DFT results

formula  symmetry  system  measured  method  volume [Å³/atom]
SnIn2ZnAs4  I-42m, tetragonal  -  -  r2SCAN  26.9
Mg3CdSe4  P-4m2  -  -  HSE06  27.0
ordered Ga0.2Al0.8P  I-4, tetragonal  (001) biaxial strain, ε = -1.6%  -  GFN1-xTB (tight binding)  21.3
Rb2SiP2  Ibam, orthorhombic  -  -  r2SCAN+D3(BJ)  29.0
MgLa2Y  P4mm  +0.8% biaxial strain in the (001) plane  -  LDA  29.5
TiIrRhPt  Pmmm  -1.5% uniaxial strain along [100]  -  PET-OMAD-S (machine-learned potential)  14.0
GaV  Cmcm, orthorhombic  (001) biaxial strain, ε = +1.5%  -  HSE06  14.1
Al2InN3  P3m1, trigonal  at p = 1.5 GPa  -  BLYP  12.7
In2Ga2AlN5  R3m  -  -  PBEsol  12.8
Br4ICl3  Imm2, orthorhombic  -  -  r2SCAN+D3(BJ)  31.0
Ag3PO4  P-3m1, trigonal  under uniaxial strain of +0.5% in the [11-20] direction  unstrained Ag3PO4 (P-43n): volume 13.68 Å³/atom (diffraction)  PET-OMAD-S (machine-learned potential)  13.5
RhTi3  Pm-3n, cubic  -  -  PBEsol+SOC  15.2